tetragonal Cu3SbSe4 (#121); DFT-PBE; lattice parameter a: 5.730 Å; unit-cell edge length c: 11.398 Å; vs lab value: a = 5.654, c = 11.256 Å (tetragonal)
ilmenite CoTiO3; r2SCAN+rVV10 (remark: the highest of several in any direction; with HSE06's ε∞); zone-center LO phonon frequency: 781 cm^-1
olivine-type Cd2GeO4 (#62); DFT (r2SCAN); lattice parameter a: 11.186 Å; unit-cell edge length c: 5.227 Å; vs lab value: a = 11.12, b = 6.57, c = 5.19 Å (diffraction, on the paper's own axes)
epsilon-FeSi (#198); optB86b-vdW; V/N: 10.9 Å^3/atom
alpha-Fe2O3 (#167); r2SCAN0; shear modulus of a randomly oriented polycrystal: 104 GPa; polycrystalline elastic modulus E: 273 GPa; Poisson's ratio of a randomly oriented polycrystal: 0.308; elastic stiffness coefficient c11: 401 GPa; elastic stiffness coefficient c12: 188 GPa; elastic stiffness coefficient c13: 154 GPa; vs lab value: shear modulus = 91 GPa (hematite, 298 K), Young's modulus = 200 GPa (hematite, approximate), Poisson's ratio = 0.318 (hematite, sample density 5.007 g/cm3, from sound velocities), C11 = 355.9 GPa (single crystal, 298 K, ultrasonic)
hexagonal SrIn2As2 (#194); r2SCAN0; lattice parameter a: 4.225 Å; unit-cell edge length c: 18.161 Å; vs lab value: a = 4.222, c = 18.11 Å (hexagonal EuIn2P2 type, single crystal, 200 K, single-crystal X-ray diffraction)
skutterudite CoAs3; PBE0; elastic stiffness coefficient c33: 281 GPa; elastic stiffness coefficient c44: 94.4 GPa; elastic stiffness coefficient c66: 94.4 GPa
willemite (Zn2SiO4); hybrid DFT (HSE06); calculated direct band gap: 4.78 eV; vs lab value: band gap = 5.4 eV (willemite)
CsYTe3O8 (R-3); HSE06+D3; calculated direct band gap: 4.73 eV
hcp Hf (P63/mmc); PBE+D3; elastic stiffness coefficient c33: 206 GPa; elastic stiffness coefficient c44: 54.3 GPa; elastic stiffness coefficient c66: 59.0 GPa; vs lab value: C33 = 197 GPa (experimental value quoted from Landolt-Börnstein), C44 = 55.7 GPa (hexagonal, single crystal, 293 K), C66 = 52 GPa (hcp, single crystal, 298 K, contains 4.1 mass% Zr)
LaIr3 (R-3m); DFT-PBEsol; magnetization M: 0.00 μB per atom
zinc-blende BeSe (F-43m); vdW-DF-cx; V/N: 17.2 Å^3/atom
MoBr3 (Pmmn); DFT (r2SCAN); lattice parameter a: 6.196 Å; cell parameter along the b axis: 11.849 Å; unit-cell edge length c: 6.840 Å; vs lab value: a = 6.06, b = 11.423, c = 6.595 Å (diffraction, on the paper's own axes)
defect chalcopyrite HgIn2Te4; HSEsol; calculated direct band gap: 1.28 eV; vs lab value: band gap = 0.86 eV (defect chalcopyrite, 298 K, structure assignment uncertain)
Cu (Fm-3m); BEEF-vdW; bulk elastic modulus: 122 GPa; vs lab value: bulk modulus = 137.1 GPa (300 K, ultrasonic pulse-echo)
halite (NaCl); PET-MAD (a learned potential that was trained on r2SCAN), at its own relaxed structure and not DFT's; V/N: 22.0 Å^3/atom; vs lab value: volume = 21.99 Å³/atom (293 K, diffraction)
matlockite-type SrClF (P4/nmm); hybrid DFT (HSE06); calculated bandgap energy: 7.37 eV
PtS (P42/mmc); OFR2; lattice parameter a: 3.483 Å; unit-cell edge length c: 6.099 Å; vs lab value: a = 3.47, c = 6.1 Å (cooperite)
monoclinic CuCd(SeO3)2 (#14); vdW-DF-cx (remark: in its own antiferromagnetic order); magnetization M: 0.00 μB per atom
orthorhombic K4Nb2S11 (#29); DFT (r2SCAN); V/N: 26.4 Å^3/atom; vs lab value: volume = 25.87 Å³/atom (293 K, diffraction)
γ-TiAl (P4/mmm); rVV10; ΔHf: -0.40 eV/atom; vs lab value: formation enthalpy = -72.7 kJ/mol
cubic EuF2 (#225); r2SCAN+rVV10; ΔHf: -4.13 eV/atom; vs lab value: formation enthalpy = -1188 kJ/mol
Ni31Si12 (P321); revTPSS; ΔHf: -0.55 eV/atom; vs lab value: formation enthalpy = -1850 kJ/mol
CsCl-type TlBr (#221); BEEF-vdW, with its ensemble's spread; ΔHf: -0.92 eV/atom; vs lab value: formation enthalpy = -173.2 kJ/mol (298.15 K)
alpha-CaB4O7; vdW-DF-cx; lattice parameter a: 7.795 Å; cell parameter along the b axis: 9.895 Å; unit-cell edge length c: 14.414 Å; β: 121.63 deg
cubic MgS (#216), single point on the r2SCAN geometry; TASK; calculated direct band gap: 5.97 eV
tetragonal BiOCl (#129); RPBE (remark: it relaxed far from the starting structure; the highest of several in any direction); zone-center LO phonon frequency: 500 cm^-1
α-PbAlO(BO3); BLYP; shear modulus of a randomly oriented polycrystal: 40.4 GPa; polycrystalline elastic modulus E: 100 GPa; Poisson's ratio of a randomly oriented polycrystal: 0.244; elastic stiffness coefficient c11: 63.3 GPa; elastic stiffness coefficient c12: 27.6 GPa; elastic stiffness coefficient c13: 63.1 GPa
layered LiCoO2, after r2SCAN+U structural relaxation; G0W0@r2SCAN; calculated bandgap energy: 2.92 eV
D022 VNi3; DFT (r2SCAN); lattice parameter a: 3.495 Å; unit-cell edge length c: 7.147 Å; vs lab value: a = 3.54, c = 7.22 Å (D0_22)
chalcopyrite CuGaS2; HSEsol; V/N: 18.3 Å^3/atom; vs lab value: volume = 18.75 Å³/atom (diffraction)
V6O13 (C2/m); PBE0; lattice parameter a: 11.897 Å; cell parameter along the b axis: 3.638 Å; unit-cell edge length c: 10.169 Å; β: 100.95 deg; vs lab value: a = 11.922, b = 3.68, c = 10.138 Å (on the paper's own axes)